Calculated properties

At the TM level, LaIrCoP2 (I-4m2) shows a DOS near EF (about ±0.4 eV) of 0.642 states/eV per atom.
At the hybrid DFT (HSE06) level, Co2Pt6Cu5Ni3 (C2) shows a DOS near EF (about ±0.4 eV) of 0.285 states/eV per atom, a degree of spin polarisation around EF of -27.10 % and a max. atomic spin moment ms of 2.490 Bohr magnetons.
According to HISS, Fe_Pt in L12 PtCu3 (doped with 25% iron) (remark: doubtful: the run may have ended in a false, metastable or unconverged electronic or spin state) has a DOS near EF (about ±0.4 eV) of 0.210 states/eV per atom, a degree of spin polarisation around EF of -18.59 %, a M_tot per cell of 3.446 Bohr magnetons and a max. atomic spin moment ms of 3.124 Bohr magnetons.
According to DFT (r2SCAN), Ta4Co3Ir3Al6 (Fmm2) has a DOS near EF (about ±0.4 eV) of 0.627 states/eV per atom, a degree of spin polarisation around EF of -8.24 % and a max. atomic spin moment ms of 1.560 Bohr magnetons.
According to DFT (r2SCAN), S_i^× in In6Se3S2 (C2/m) (cell size N_atoms = 33) has a DOS near EF (about ±0.4 eV) of 0.252 states/eV per atom.
At the rev-vdW-DF2 level, Li substituting for Zn in HfIr2Zn (Fm-3m) (1 in 8) (remark: doubtful) shows a DOS near EF (about ±0.4 eV) of 0.189 states/eV per atom.
According to MGGAC, Fe_Ru^× (site 3 of 3) in Sc6Ru5Fe (Immm) (cell size N_atoms = 24) has a DOS near EF (about ±0.4 eV) of 0.544 states/eV per atom, a degree of spin polarisation around EF of -17.48 %, a M_tot per cell of 6.952 Bohr magnetons and a max. atomic spin moment ms of 2.615 Bohr magnetons.
According to DFT (PBEsol), WRu3Si2 (P4/mmm) has a DOS near EF (about ±0.4 eV) of 0.417 states/eV per atom, a GH of 141.0 GPa, a Young's modulus (Voigt–Reuss–Hill average) of 365.9 GPa, an elastic modulus C11 of 559.4 GPa, an elastic modulus C12 of 140.8 GPa and an elastic modulus C13 of 206.5 GPa.
At the HSE03 level, molybdenum monoboride (C2/c) shows a DOS near EF (about ±0.4 eV) of 0.356 states/eV per atom.
At the HSEsol level, HfMn4P2 (P42/mnm) shows a DOS near EF (about ±0.4 eV) of 0.436 states/eV per atom.
At the LAK level, Ta2MoAl8Ni (P3m1) shows a DOS near EF (about ±0.4 eV) of 0.285 states/eV per atom.
At the hybrid DFT (HSE06) level, a neutral Ir vacancy (4-fold site) in Mo2Ir3B5 (Imm2) (50-atom cell) shows a DOS near EF (about ±0.4 eV) of 0.262 states/eV per atom.
According to hybrid DFT (HSE06), Hf5Sn4 (P63/mcm) has a DOS near EF (about ±0.4 eV) of 0.401 states/eV per atom.
At the DFT (PBEsol) level, Pt12Te15I (R3m) shows a DOS near EF (about ±0.4 eV) of 0.345 states/eV per atom.
At the DFT-LDA level, As substituting for Au in A15 V3Au (Pm-3n) (1 in 8) shows a DOS near EF (about ±0.4 eV) of 1.328 states/eV per atom.
At the r2SCAN+rVV10 level, Cd_Ge in Heusler FeCo2Ge (Fm-3m) (1/8 substitution) shows a DOS near EF (about ±0.4 eV) of 0.210 states/eV per atom, a degree of spin polarisation around EF of 51.77 %, a M_tot per cell of 46 Bohr magnetons and a max. atomic spin moment ms of 3.107 Bohr magnetons.
At the HSE06+D3(BJ) level, V_Se^× (site 8 of 10) in Ta2Nb2MoSe10 (R3m) (cell size N_atoms = 45) shows a DOS near EF (about ±0.4 eV) of 0.436 states/eV per atom.
According to r2SCAN-L, Pd_Au in MgAuCu2 (I4/mmm) (doped with 11.1% palladium) has a DOS near EF (about ±0.4 eV) of 0.293 states/eV per atom.
At the DFT (r2SCAN) level, Ni substituting for Cu (next to 8 Cu and 4 Ga) in AuCu5Ga2 (I4/mmm) (1 in 20) shows a DOS near EF (about ±0.4 eV) of 0.300 states/eV per atom.
At the r2SCAN+D3(BJ) level, Pd7PtGe4Si4 (Cm) (long dopant–dopant distance) shows a DOS near EF (about ±0.4 eV) of 0.249 states/eV per atom.
According to r2SCAN+SOC, Ti5Al11 (P4mm) has a DOS near EF (about ±0.4 eV) of 0.426 states/eV per atom.
At the DFT (r2SCAN) level, Re_Ti (next to 9 Pd and 5 Ti) in Ti3Pd5 (P4/mmm) (1/12 substitution) shows a DOS near EF (about ±0.4 eV) of 0.671 states/eV per atom, a degree of spin polarisation around EF of -0.60 %, a M_tot per cell of 2.01 Bohr magnetons and a max. atomic spin moment ms of 1.072 Bohr magnetons.
According to DFT (PBEsol), MoNiP (P-62m) has a DOS near EF (about ±0.4 eV) of 0.658 states/eV per atom.
At the DFT (r2SCAN) level, Br_S in Ni5GeS2 (I4/mmm) (1/8 substitution) (remark: doubtful: the cells may be in different spin or electronic states, so their differences needn't come from the stated change) shows a DOS near EF (about ±0.4 eV) of 0.534 states/eV per atom and a M_tot per cell of 4.903 Bohr magnetons.
At the PBEsol+D3(BJ) level, Ca6Mg5Al (Immm) shows a DOS near EF (about ±0.4 eV) of 0.761 states/eV per atom.
At the DFT (PBEsol) level, V_La^× (next to 10 Pt and 8 Zn) in La2Pt5Zn5 (Pmmm) (cell size N_atoms = 24) shows a DOS near EF (about ±0.4 eV) of 0.426 states/eV per atom.
As measured, Fe3Si (Fm-3m) has an ordered moment of 2.4 μB (for Fe). At the DFT (r2SCAN) level, Fe3Si (Fm-3m) shows a DOS near EF (about ±0.4 eV) of 0.734 states/eV per atom, a degree of spin polarisation around EF of -42.15 % and a max. atomic spin moment ms of 2.658 Bohr magnetons.
At the DFT (r2SCAN) level, V_La^× in LaZrGe (P4/nmm) (cell size N_atoms = 24) shows a DOS near EF (about ±0.4 eV) of 1.065 states/eV per atom.
According to hybrid DFT (HSE06), Hf2Zr2Al2C5 (Cm) has a DOS near EF (about ±0.4 eV) of 0.257 states/eV per atom.
According to optB88-vdW, Pd_Sc^× (14-fold site) in Sc3PdAg2 (P4/mmm) (cell size N_atoms = 24) has a DOS near EF (about ±0.4 eV) of 0.894 states/eV per atom.
According to DFT-LDA, Nb3AsTe3 (P63/m) has a DOS near EF (about ±0.4 eV) of 0.466 states/eV per atom.
At the DFT (r2SCAN) level, Hf_Ta^× (next to 4 Hf, 4 Si and 7 Ta) in HfTa3Si2 (Fmm2) (cell size N_atoms = 36) shows a DOS near EF (about ±0.4 eV) of 0.517 states/eV per atom.